According to HSE06+D3(BJ), Mg2Pb (Fm-3m) (at 4.5 GPa) has a calculated minimum direct band gap of 1.224 eV. At the HSE06@PBE level, MgHgS2 (R3m) (-2.4% uniaxial strain along [11-20]) shows a calculated minimum direct band gap of 1.724 eV. According to HSE06@PBE, PbSiC2 (P3m1) (-2% biaxial strain in the (0001) plane) has a calculated minimum direct band gap of 1.219 eV. At the HSE06+D3(BJ)-ATM level, WMoSe4 (Pmmn) (-0.5% uniaxial strain along [010]) shows a calculated minimum direct band gap of 1.591 eV. Measurements on unstrained WMoSe4 (alloy, P63/mmc) find a smallest direct gap of 1.56 eV (optical absorption at room temperature). According to DFT-PBEsol, In3P2As (Cc) has a calculated minimum direct band gap of 0.235 eV. According to DFT-HSE06, rock-salt NaBr (at 8 GPa) has a calculated minimum direct band gap of 6.137 eV. As measured, NaBr (Fm-3m) at ambient pressure has an optical gap of 6.7 eV (lowest absorption peak). According to PBE+D3(BJ), As4P3Cl3 (Pc) (+1.5% biaxial strain in the (001) plane) has a calculated minimum direct band gap of 0.693 eV. At the GW (G₀W₀@PBE) level, B1 MgO shows a calculated minimum direct band gap of 7.205 eV. When it is measured, the band gap is 7.7 eV (approximate). According to PBE0@PBE, ZnMgSi2N4 (P2_1) (-0.8% uniaxial strain along [100]) has a calculated minimum direct band gap of 6.260 eV. According to GW (G₀W₀@PBE), HfRb2F6 (P-3m1) has a calculated minimum direct band gap of 10.46 eV. At the AM05 level, AgYSTe (Pmm2) (on the lattice of ScAgSTe) shows a calculated minimum direct band gap of 0.435 eV. At the DFT-r2SCAN level, GaIn2P3 (Imm2) shows a calculated minimum direct band gap of 1.351 eV. According to GW (G₀W₀@PBE), TiHfO4 (P-4m2) (on the lattice of HfSnO4) has a calculated minimum direct band gap of 3.807 eV. According to DFT-PBE, Te2P2O9 (Cc) (+1.5% uniaxial strain along [100], other dimensions held) has a calculated minimum direct band gap of 3.616 eV. Measurements on unstrained Te2P2O9 (Cc) find a band gap of 4.3 eV. At the DFT-PBEsol level, Sb4SeS5 (P2_1/m) shows a calculated minimum direct band gap of 1.066 eV. At the HSE06@PBE level, Li2MgSi2O6 (R-3) shows a calculated minimum direct band gap of 5.575 eV. According to DFT-PBE, CdMgSSe (P3m1) has a calculated minimum direct band gap of 1.369 eV. According to GW (G₀W₀@PBE), Ga4TeSe2S (Cm) has a calculated minimum direct band gap of 1.275 eV. According to HSEsol, HgZnSe2 (R3m) has a calculated minimum direct band gap of 0.762 eV. According to TASK, SnTiBa2O6 (P4mm) has a calculated minimum direct band gap of 4.057 eV. At the r2SCAN0 level, GaSc3N4 (Pmmm) (on the lattice of Sc3InN4) shows a calculated minimum direct band gap of 2.661 eV. According to DFT-r2SCAN, SnGeN2 (I-42d) (remark: doubtful: the gap is so narrow that the bands may be crossed or inverted) has a calculated minimum direct band gap of 0.681 eV. According to RPBE, Zr2HfO6 (P-3m1) has a calculated minimum direct band gap of 3.889 eV. According to HSE06@PBE, Cd2HgS2Se (Imm2) has a calculated minimum direct band gap of 1.133 eV. According to RPBE, Pb2RbCsI6 (P4/mmm) has a calculated minimum direct band gap of 1.340 eV. According to DFT-PBE, Cd8SSeTe6 (Pmm2) (+1% biaxial strain in the (100) plane, other dimensions held) has a calculated minimum direct band gap of 0.382 eV. According to HSE06@PBE, 8H-SiC has a calculated minimum direct band gap of 3.897 eV. Experiment gives SiC (cubic, F-43m) a smallest direct gap of 6.0 eV (300 K). At the DFT-PBE level, Ti2HfZrO8 (P-1) (-2% biaxial strain in the (001) plane) shows a calculated minimum direct band gap of 2.073 eV. At the AM05 level, Ga2In3AlN6 (Pmm2) (at 4 GPa) shows a calculated minimum direct band gap of 0.431 eV. At the HSE06@PBE level, Ga5InN6 (Cm) shows a calculated minimum direct band gap of 2.386 eV. At the DFT-HSE06 level, AlInSc2O6 (R3) (+2% biaxial strain in the (0001) plane, other dimensions held) shows a calculated minimum direct band gap of 5.293 eV. At the HSE06@PBE level, NbTaLi2O6 (R-3) (+1.6% uniaxial strain along [1-100]) shows a calculated minimum direct band gap of 4.792 eV.